First-principles data

When FeTeSe [Pmn21] (+0.75% uniaxial strain along [010]) is calculated with PBE, the atomic volume is 19.6 Å³ per atom.

When L12 TaCo3 [Pm-3m] (at 5 GPa) is calculated with MACE-MPA-0 (machine-learned potential), the atomic volume is 12.0 Å³ per atom. Experiment gives TaCo3 (Pm-3m) at ambient pressure a volume of 12.36 Å³/atom (diffraction).

We ran PBE on tetragonal Al2 Co1 Cu1 [P4/mmm] (under uniaxial strain of -1.5% in the [100] direction) and found that its atomic volume is 12.5 Å³ per atom.

When Cd2WMoO8 [P2] (+1.2% uniaxial strain along [001]) is calculated with PBEsol, the atomic volume is 12.5 Å³ per atom.